DFT results

1. Ag2HgGeTe4 [I-4], -1.5% biaxial strain in the (001) plane: HSE06 hybrid DFT volume per atom 32 Å3/atom
2. Lu2AgP2O [C2/m, No. 12]: DFT (PBEsol) volume per atom 17 Å3/atom
3. K3ScNb2O8 [P-3m1, No. 164]: SCAN+rVV10 volume per atom 16 Å3/atom
4. PNO2H6 [C2/m]: DFT-LDA volume per atom 8 Å3/atom [measured: PNO2H6 (Cmme): volume 8.55 Å³/atom (173 K, diffraction)]
5. K4AuCl3 [Pm-3m, No. 221]: BEEF-vdW volume per atom 36 Å3/atom
6. Y2Ir3Ga [R-3m]: DFT (PBEsol) volume per atom 17 Å3/atom
7. TaIrCoAl [R3m, No. 160], -2% biaxial strain in the (110) plane: DFT (PBEsol) volume per atom 14 Å3/atom
8. ScAgTe2 [R3m, No. 160]: MACE-MPA-0 (machine-learned potential) volume per atom 30 Å3/atom